Calculated properties

Experiment gives YBa2Cu3O6 (P4/mmm) a = 3.85, c = 11.82 Å (tetragonal, 5 K) and a density of 6.19 g/cm³ (tetragonal oxygen-defect perovskite, single crystal, X-ray density from cell, single-crystal X-ray diffraction). r²SCAN gives tetragonal YBa2Cu3O6 (P4/mmm) a cell parameter a of 3.848 Å, a c lattice constant of 11.92 Å, a ρ_calc of 6.116 g/cm^3 and a mean NN distance of 2.078 Å.

HSE predicts that Ta5Cr2 (R-3m) has a density of electronic states g(E) within roughly 0.2 eV on either side of the Fermi level of 0.815 states/eV per atom.

As measured, In2O3 (Ia-3) has a volume of 12.94 Å³/atom (diffraction). MACE-MPA-0 (machine-learned potential) predicts that cubic In2O3 has an average volume per atom of 13.7 A^3/atom.

r²SCAN gives Sr2Hg2As3 (C2/m) a density of electronic states g(E) within roughly 0.4 eV on either side of the Fermi level of 0.064 states/eV per atom.